crystal, symmetry, case, experimental value, method, remark, V/N [Å³ per atom]
Pd2Si, "Pnnm, no. 58", 10 GPa, Pd2Si (P-62m) at ambient pressure: volume 13.94 Å³/atom (diffraction), DFT (PBEsol), doubtful: it relaxed to a cell whose proportions differ from the given one's by over 8%, 14
W, "Im-3m, no. 229", (001) plane strained biaxially by -1%, unstrained W (Im-3m): volume 15.85 Å³/atom (diffraction), DFT (PBEsol), -, 16
MnFeTe2, "P-3m1, no. 164", (0001) plane strained biaxially by +0.5%, -, DFT (PBEsol), -, 19
gamma-P3N5, -, -, volume 9.25 Å³/atom (diffraction), PET-OMat-S (machine-learned potential), -, 10
Cd3S2Se, "P3m1, no. 156", (0001) plane strained biaxially by +0.75%, -, Stillinger-Weber (force field), -, 26
ordered Ga0.25Al0.75Sb, "Pmm2, no. 25", 8 GPa, -, DFT (PBEsol), -, 21
InAl2P3, P3m1, -1% uniaxial strain along [1-100], -, AM05, -, 22
ordered InSe0.25S0.75, "Pm, no. 6", -, -, DFT-LDA, -, 23
rutile-type ZrO2, -, -, ZrO2 (P21/c): volume 11.70 Å³/atom (diffraction), DFT (PBE), -, 13
2H-ZnSe, -, (0001) plane strained biaxially by -0.75%, unstrained ZnSe (P63mc): volume 22.39 Å³/atom (diffraction), rSCAN, -, 22
ordered Ge0.3Si0.7, "Imm2, no. 44", -, -, DFT (PBE), -, 21
ordered Na0.5Li0.5Se, "P3m1, no. 156", ordered P3m1 structure with 50% unlike-atom pairs, -, PET-OMat-S (machine-learned potential), -, 23